Compound	Space group	System	Functional	Remark	Result	experiment
Cs2SiF6	Fm-3m	-	PBE0@PBE	-	calculated lowest direct bandgap 10.16 eV	-
Mo3ReS8	Pmm2, orthorhombic	-2% biaxial strain in the (010) plane	GFN1-xTB (tight binding)	doubtful: it relaxed to a cell whose proportions differ from the given one's by over 8%	N(E) within ~0.4 eV of E$_{F}$ 0.257 states/eV per atom; strain energy E$_{s}$ 8.235 meV atom⁻¹; average in-plane stress (σ$_{xx}$ + σ$_{yy}$)/2 (tensile > 0) -3.765 GPa	-
Ga$_{4}$PAs$_{2}$Sb	Amm2, #38	-	PBE	-	formation energy from the elements -0.3 eV atom⁻¹	-
Ge$_{2}$In$_{2}$O$_{5}$	P-3m1, #164	-	LDA	doubtful: the gap is so narrow that the bands may be inverted	average electron effective mass 0.14 m0	-
CdCl2	R-3m	+3% biaxial strain in the (0001) plane	LDA	-	strain energy E$_{s}$ 8.972 meV atom⁻¹; average in-plane stress (σ$_{xx}$ + σ$_{yy}$)/2 (tensile > 0) 2.054 GPa	-
SnTe$_{2}$	P-3m1, #164	-	rev-vdW-DF2	-	atomic volume 33 Å^3/atom	-
Sn$_{4}$Si$_{3}$C	P3m1, #156	-	PBEsol	-	formation energy from the elements 0.6 eV atom⁻¹	-
FeCo$_{3}$B$_{4}$	Pm, #6	-	PBEsol	-	formation energy from the elements -0.5 eV atom⁻¹	-
CdZnS$_{2}$	P3m1, #156	-	CHGNet 0.3.0+D3(BJ) (machine-learned potential)	-	atomic volume 22 Å^3/atom	-
Fe2Co3PtNi2	Pmmm	-	PET-OMat-S (machine-learned potential)	-	formation energy from the elements -0.1 eV atom⁻¹	-
γ-GaSe	R3m	-	GW (G0W0@PBEsol)	-	calculated bandgap 1.9 eV	band gap 2.01 eV (295 K, photoluminescence peak)
HfZr$_{2}$TiO$_{8}$	P2/m, #10	-	PBE0	-	calculated lowest direct bandgap 4.811 eV	-
TaPtTe$_{4}$	P2/m, #10	-	LDA	-	N(E) within ~0.2 eV of E$_{F}$ 0.607 states/eV per atom	-
Sr$_{2}$Cu$_{2}$SiGe	Pmm2, #25	ε$_{biax}$ = -1% in the (001) plane	PBEsol	-	atomic volume 22 Å^3/atom	-
alpha-Ti	-	uniaxial [0001] strain of +0.75%	LDA	without LO-TO splitting	maximum zone-center phonon frequency (no LO-TO splitting) 203 cm⁻¹	-
NbTiO4	Pmn21	-	r2SCAN+rVV10	doubtful: it includes the strain energy of another functional's geometry	formation energy from the elements -3.1 eV atom⁻¹	-